- In₅PAs₄ (I4̄m2), +3% uniaxial strain along [110]: HSE06 hybrid DFT calculated band gap 0.39 eV
- Hg₅S₃Se₂ (I4̄m2), on the lattice of Cd5S3Se2: revTPSS calculated band gap 0.00 eV
- CdRuPSb (R3m), on the lattice of CdRuPAs: DFT (PBE) calculated band gap 0.00 eV
- TiCoGa₅ (P4/mmm): rev-vdW-DF2 calculated band gap 0.00 eV
- InGaN₂ (Pmn2₁): DFT (PBE) calculated band gap 0.31 eV; vs measured: In0.5Ga0.5N (alloy, wurtzite, P63mc): band gap = 1.75 eV (film, 295 K, optical absorption)
- YScSi2O7 (C2): GW (G0W0@PBE) calculated band gap 7.61 eV
- CdZn₃STe₃ (Pm): DFT (PBE) calculated band gap 0.71 eV
- zinc-blende CdSe (F-43m), +1.5% shear strain between [001] and [110]: DFT (PBEsol) calculated band gap 0.44 eV; vs measured: unstrained CdSe (zincblende, F-43m): band gap = 1.67 eV
- delta-MgB₂H₈, +0.5% biaxial strain in the (100) plane: HSE06@PBE calculated band gap 6.65 eV
- hexagonal close-packed nickel, spins ferromagnetic: vdW-DF-cx calculated band gap 0.00 eV; vs measured: Ni (Fm-3m): band gap = 0 eV (a metal, no gap)
- beta-HGaO₂: GW (G0W0@PBEsol) calculated band gap 5.50 eV; vs measured: HGaO2 (Pnma): band gap = 4.9 eV (nanostructure, UV-vis absorption)
- calcite-type iron(III) borate, spins alternating (0001) planes: rSCAN calculated band gap 1.63 eV
- WMoO₆ (P4mm): PBE+U (remark: doubtful: the gap is so narrow that the bands may be crossed or inverted) calculated band gap 0.05 eV
- CdHgTe2 (R3m): HSE06 hybrid DFT calculated band gap 0.45 eV
- MgZnIn₄O₈ (F4̄3m): HSE06@PBE calculated band gap 2.97 eV
- TiW₄Ru₅ (P4/mmm), +2.4% biaxial strain in the (001) plane: r2SCAN meta-GGA calculated band gap 0.00 eV
- SrZnOTe (Cmcm), on the lattice of SrNiOTe: HSEsol calculated band gap 0.00 eV
- Mn₂Ta₂O₇ (Fd3̄m), spins alternating (001) planes: PBEsol+U calculated band gap 2.26 eV
- tetradymite-type Sb₂SeTe₂ (R3̄m), -0.8% biaxial strain in the (0001) plane: vdW-DF-C09 calculated band gap 0.00 eV; vs measured: unstrained Sb2SeTe2 (R-3m): band gap = 0.34 eV (296 K, optical transmission)
- InTe, sheet, -2% biaxial strain in its plane: PBE0@PBE calculated band gap 2.97 eV
- ZrS2 (I41/amd): HSE06@PBE calculated band gap 1.18 eV; vs measured: ZrS2 (P-3m1): band gap = 1.82 eV
- SiAsCl (Ima2), at 1.5 GPa: HSE06@PBE calculated band gap 1.41 eV
- WMoS₃Se (P3m1), at 1 GPa: GW (G0W0@LDA) (remark: doubtful) calculated band gap 1.19 eV
- MgMnPCl (R3m): PBE+D3(BJ) (remark: not the ground state) calculated band gap 0.00 eV
- Li2CuGe (F-43m), on the lattice of Li2AuGe: LAK calculated band gap 0.00 eV
- Cd4ZnSe2Te3 (Imm2): DFT (PBEsol) calculated band gap 0.49 eV
- Cd3Se3O10 (P21), -3% biaxial strain in the (010) plane: PBE0@PBE calculated band gap 5.72 eV; vs measured: unstrained Cd3Se3O10 (P21): band gap = 4.39 eV (298 K, UV-vis diffuse reflectance)
- Ga₃Al₃P₅As (P3m1), +1% biaxial strain in the (0001) plane: HSE06@PBE calculated band gap 2.04 eV
- Li₃TaSe₂Te₂ (Cm): HSE06 hybrid DFT calculated band gap 2.77 eV
- FeInO3 (R32): PBEsol0 calculated band gap 4.40 eV
- AlW₃Mo₄ (P2), +2.4% shear strain between [010] and [100]: DFT (PBEsol) calculated band gap 0.00 eV
- GeSe₂O₆ (P2₁/c), on the lattice of TiSe2O6: r2SCAN meta-GGA calculated band gap 3.05 eV; vs measured: unstrained GeSe2O6 (P21/c): band gap = 5.27 eV (powder, optical diffuse reflectance)